Calculated properties

formula  space group  case  experiment  theory  remark  result
Ca1 P1 Pt3  No. 107  (1 0 0) surface plane, slab thickness = 6.0 Å  -  r2SCAN+SOC  doubtful  density of states N(E) averaged over approximately EF ± 0.2 eV 0.411 states/eV per atom
Cu3 Ni2 Y2  No. 12  -  -  BEEF-vdW  doubtful: it includes the strain energy of another functional's geometry  formation energy -0.28 eV atom⁻¹
Al1 As4 In5 Sb2  No. 1  Cu_i[0] center, 24-atom supercell  -  DFT (PBEsol)  -  calculated ε(lowest unoccupied) − ε(highest occupied) 0.000 eV
ordered CrTa0.5Nb0.5C2  No. 166  -  -  hybrid DFT (HSE06)  -  density of states N(E) averaged over approximately EF ± 0.4 eV 0.175 states/eV per atom; spin polarization P close to the Fermi level 17.24 %; maximum spin magnetic moment on a single atom 2.530 μB
TiNb3C2P2  P3m1  (11-20) surface, 8.1 Å film  -  vdW-DF-cx  -  work function φ 4.21 eV
Ag1 Mg4 Y1  No. 51  -  -  DFT (PBEsol)  -  density of states N(E) averaged over approximately EF ± 0.4 eV 0.508 states/eV per atom
Ge1 Nb1 Ni1  No. 62  -  -  DFT (r2SCAN)  -  density of states N(E) averaged over approximately EF ± 0.4 eV 0.589 states/eV per atom
ordered InSe0.25S0.75  -  2D form  -  DFT (PBEsol)  doubtful: the cell and its end members may not have kept one structure  enthalpy of mixing from the two-dimensional end members InSe and InS of the same structure type 2.389 meV/atom
Ir1 P1 Sb1  No. 14  (0 1 0) surface plane, slab thickness = 6.2 Å  -  DFT-LDA  -  calculated bandgap 0.48 eV
ordered Mg0.5Cd0.5Te  No. 26  -  -  DD-RSH-CAM  -  calculated largest Eg near the Fermi energy 2.841 eV; calculated ε(lowest unoccupied) − ε(highest occupied) 2.841 eV
Ag1 Bi1 Cu1 K4 Sb1  No. 8  -  -  DFT (r2SCAN)  -  harmonic average of the effective mass of holes over crystal directions 1.394 m_e; Voigt–Reuss–Hill shear modulus 9.02 GPa; E_VRH 23.32 GPa; mixing energy relative to K4Cu2SbBi and K4Ag2SbBi in the Amm2 structure 1.974 meV/atom; Poisson's ratio (Voigt–Reuss–Hill average) 0.293; longitudinal wave speed cL in a polycrystal 2.773 km s⁻¹
orthorhombic perovskite CaHfO3  -  S_O center (next to 2 Ca and 2 Hf), 1-in-24 replacement  -  DFT (PBEsol)  -  calculated largest Eg near the Fermi energy 3.826 eV; calculated ε(lowest unoccupied) − ε(highest occupied) 3.826 eV
ordered Ge1.5Si1.5N4  No. 143  Al_Ge center (site 1 of 2), 1-in-6 replacement  -  DFT (PBEsol)  doubtful  total magnetic moment per cell 0.499 μB; maximum spin magnetic moment on a single atom 0.145 μB
TiNbW4N6  Pmm2  neutral W vacancy (site 1 of 2), 48-atom cell, from the pure elements  -  PET-MAD-S 1.6 (machine-learned potential)  -  formation energy -1.66 eV
C1 Ni6 Zn2  No. 123  -  -  PBEsol+DMFT  -  calculated bandgap 0.00 eV
Pd5 Te1  No. 12  (1 1 0) surface plane, slab thickness = 9.2 Å  -  DFT (r2SCAN)  -  avg. NN distance rNN 2.611 Å; film thickness measured between the outermost atomic centers 7.287 Å; smallest interatomic separation 2.558 Å
In11 Ti5  No. 99  Ge_In center (site 6 of 7), 1-in-22 replacement  -  DFT (r2SCAN)  -  a-axis length 4.240 Å; cell parameter along the c axis 18.03 Å; average distance from the dopant site to its 12 nearest neighbors 2.995 Å; relative variation of the volume per atom -0.958 %
TaTi3C4  Cmmm  neutral C interstitial, 32-atom cell, from the pure elements  -  DFT (r2SCAN)  -  formation energy 4.26 eV
Al4 Co3  No. 12  -  -  DFT (PBEsol)  -  mean atomic volume 12.6 Å3/atom
Mo3 Se8 Ta1  No. 6  2D form, 1 layer thick  -  r2SCAN+rVV10  -  work function φ 5.49 eV
Ag1 Au1  No. 164  V_Ag[0] center, Au-rich case, periodic cell with 36 atoms  -  SOGGA  doubtful: it includes the strain energy of another functional's geometry  formation energy 1.18 eV
ordered Hg0.5Zn0.5Se0.5Te0.5  No. 31  -  -  hybrid DFT (HSE06)  -  calculated bandgap 0.48 eV
bct Sn  No. 139  (0 0 1) surface plane, slab thickness = 11.8 Å  -  MGGAC  doubtful  density of states N(E) averaged over approximately EF ± 0.2 eV 0.532 states/eV per atom
Cr3 Se8  No. 148  -  -  DFT (PBEsol)  -  density of states N(E) averaged over approximately EF ± 0.4 eV 0.254 states/eV per atom; spin polarization P close to the Fermi level -48.42 %; maximum spin magnetic moment on a single atom 2.651 μB
NbVO5  P21/m  -  -  r2SCAN+D3(BJ)  -  mean atomic volume 13.0 Å3/atom
1T-PdSe2  P-3m1  sheet, 4 layers  PdSe2 (puckered pentagonal layered, Pbca): optical gap 1.05 eV (few layers, film, 3 layers, 300 K, optical absorption)  HSE06+D3(BJ)  -  calculated bandgap 0.00 eV
Ga1 Sn3 Sr2 Zn4  No. 115  Bi_Sn center (4-fold site), 1-in-12 replacement  -  DFT (r2SCAN)  -  substitution energy 0.26 eV
Au4 Hf1 Mg3  No. 123  (1 1 0) surface plane, slab thickness = 4.6 Å  -  r2SCAN+SOC  doubtful  density of states N(E) averaged over approximately EF ± 0.2 eV 0.614 states/eV per atom
Mo3 Nb2 W6  No. 12  (1 0 0) surface plane, slab thickness = 14.2 Å  -  DFT (r2SCAN)  -  work function φ 4.18 eV
Ga6AlP2As5  Cm  Si substituting for Ga (site 6 of 6), 1 in 12  -  r2SCAN+D3(BJ)  doubtful  substitution energy 1.70 eV
Ge2 Ti3  No. 127  Ge_Ti[0] center (4-fold site), Ge-rich case, periodic cell with 30 atoms  -  PET-MAD-S 1.6 (machine-learned potential)  -  formation energy 0.90 eV
orthorhombic CaNbO3  -  (1 0 0) surface plane, slab thickness = 5.6 Å  -  PBEsol+DMFT  -  highest long-lived on-site d-electron moment in the paramagnetic (PM) phase 0.363 μB; largest unscreened (instantaneous) d-shell local moment 1.491 μB; QP mass enhancement 1.447